Computed values

SnSi2 (No. 141) by GGA-PBE -> density of states N(E) averaged over approximately EF ± 0.2 eV 0.326 states/eV per atom
MoRu (No. 221) by GGA-PBE -> density of states N(E) averaged over approximately EF ± 0.2 eV 1.943 states/eV per atom, average electron speed at the Fermi level 3.363 10⁵ m/s, spin polarisation near the Fermi level 18.38 %, max. atomic spin moment ms 0.348 μB
Fe (Fm-3m), (111) surface, 17.7 Å film by GGA-PBEsol (remark: doubtful) -> density of states N(E) averaged over approximately EF ± 0.2 eV 1.805 states/eV per atom
rock-salt hafnium nitride(001), 11.3 Å slab by GGA-PBE -> density of states N(E) averaged over approximately EF ± 0.2 eV 0.325 states/eV per atom
MnP-type nickel germanide(100), 8.1 Å slab by revPBE -> density of states N(E) averaged over approximately EF ± 0.2 eV 0.568 states/eV per atom
C40 tantalum disilicide(0001) (No. 180), 4.4 Å slab by GGA-PBEsol -> density of states N(E) averaged over approximately EF ± 0.2 eV 0.595 states/eV per atom
tantalum carbide, (110) thin film, t ≈ 8 Å, outermost Ta atoms replaced with Zr by GGA-PBEsol -> density of states N(E) averaged over approximately EF ± 0.2 eV 0.439 states/eV per atom
LiTiO2, (001) thin film, ~8 Å thick by r²SCAN -> density of states N(E) averaged over approximately EF ± 0.2 eV 0.216 states/eV per atom
Li2BaSi(100) (No. 59), 7.0 Å slab by PW91 -> density of states N(E) averaged over approximately EF ± 0.2 eV 0.540 states/eV per atom
BaMg2 (P63/mmc), (10-10) surface, 5.7 Å film by r²SCAN -> density of states N(E) averaged over approximately EF ± 0.2 eV 0.953 states/eV per atom
PdTeSe (No. 156) by GGA-PBEsol -> density of states N(E) averaged over approximately EF ± 0.2 eV 0.430 states/eV per atom
GaSn(100) (No. 119), 8.3 Å slab by DFT-LDA -> density of states N(E) averaged over approximately EF ± 0.2 eV 0.696 states/eV per atom
ordered Sn0.5Ge0.25Si0.25(010) (No. 8), 11.0 Å slab by DFT-LDA (remark: doubtful) -> density of states N(E) averaged over approximately EF ± 0.2 eV 0.355 states/eV per atom
silver, (0001) thin film, t ≈ 7 Å, outermost Ag atoms replaced with In by GGA-PBEsol (remark: doubtful) -> density of states N(E) averaged over approximately EF ± 0.2 eV 0.307 states/eV per atom
FeAl (Pm-3m) by r²SCAN -> density of states N(E) averaged over approximately EF ± 0.2 eV 1.408 states/eV per atom, average electron speed at the Fermi level 2.875 10⁵ m/s, spin polarisation near the Fermi level -72.72 %, max. atomic spin moment ms 2.086 μB; vs experiment: ordered moment 0 μB (for Fe)
AuCu3-type YIn3 (Pm-3m), (111) surface, 5.3 Å film by GGA-PBE (remark: doubtful) -> density of states N(E) averaged over approximately EF ± 0.2 eV 0.723 states/eV per atom
theta-Al2Cu(101) (No. 140), 7.5 Å slab by DFT-LDA -> density of states N(E) averaged over approximately EF ± 0.2 eV 0.363 states/eV per atom
diiron silicide (No. 164) by GGA-PBE -> density of states N(E) averaged over approximately EF ± 0.2 eV 0.577 states/eV per atom, spin polarisation near the Fermi level 53.71 %, max. atomic spin moment ms 2.560 μB
HfZr2Ti3N6(100) (No. 12), 4.7 Å slab by GGA-PBEsol -> density of states N(E) averaged over approximately EF ± 0.2 eV 0.518 states/eV per atom
B2 MgAu (Pm-3m), (110) surface, 4.7 Å film by GGA-PBE -> density of states N(E) averaged over approximately EF ± 0.2 eV 0.489 states/eV per atom
ZrNbCN(110) (No. 123), 4.6 Å slab by GGA-PBE -> density of states N(E) averaged over approximately EF ± 0.2 eV 0.431 states/eV per atom
L12 TaCo3 (No. 221) by GGA-PBE -> density of states N(E) averaged over approximately EF ± 0.2 eV 0.962 states/eV per atom, average electron speed at the Fermi level 2.605 10⁵ m/s
CoNiSi2, (010) thin film, ~12 Å thick, indexed on the ordered crystal's axes, outermost Co replaced by Ru by r²SCAN -> density of states N(E) averaged over approximately EF ± 0.2 eV 0.338 states/eV per atom
hcp nickel(10-10) (No. 194), 12.7 Å slab by GGA-PBEsol -> density of states N(E) averaged over approximately EF ± 0.2 eV 1.894 states/eV per atom, spin polarisation near the Fermi level -81.74 %, max. atomic spin moment ms 0.742 μB